Task: estimate the r2SCAN result for BaSrGa8 (C2/m) (remark: doubtful: it includes the strain energy of another functional's geometry).
Answer: heat of formation -0.48 eV atom⁻¹

Task: estimate the PBEsol result for BNbO4 (I41/amd).
Answer: heat of formation -2.69 eV atom⁻¹

Q: What does PBE give for Mg3 Se4 Zn1 (Pm-3m)?
A: The heat of formation is -1.02 eV atom⁻¹.

Q: What does PBEsol give for CoP (Pnma)?
A: The heat of formation is -0.72 eV atom⁻¹.
In experiments on CoP (Pnma), the formation enthalpy is -125.5 kJ/mol (MnP type, from red phosphorus).

Task: estimate the PET-OMat-S (machine-learned potential) result for Hf2 I1 Mg1 N3 (P4/mmm).
Answer: heat of formation -1.32 eV atom⁻¹

Task: estimate the LDA result for a 2D form of Te4 Ti1 Zr1 (remark: doubtful: it includes the strain energy of another functional's geometry).
Answer: heat of formation -0.68 eV atom⁻¹

Q: What does MACE-MPA-0 (machine-learned potential) give for As1 Ga1 In2 Sb2 (Imm2)?
A: The heat of formation is -0.15 eV atom⁻¹.

Q: What does LDA give for HfTiO4 (P2/c)?
A: The heat of formation is -3.67 eV atom⁻¹.
In the lab, HfTiO4 (orthorhombic alpha-PbO2 type, disordered, Pbcn) shows a formation enthalpy of -2034 kJ/mol (powder, 298 K, oxide-melt solution calorimetry with tabulated oxide enthalpies).

Q: What does LDA give for WReS2Te2 (Pm) (remark: doubtful: it includes the strain energy of another functional's geometry)?
A: The heat of formation is -0.36 eV atom⁻¹.

Q: What does PBE give for Sn3Si4Ge (Cm)?
A: The heat of formation is 0.20 eV atom⁻¹.

Q: What does PBE give for Al2 Co1 Ni1 (Pmm2)?
A: The heat of formation is -0.36 eV atom⁻¹.

Q: What does PBEsol give for Cd2 Mg2 Se3 Te1 (C2)?
A: The heat of formation is -0.81 eV atom⁻¹.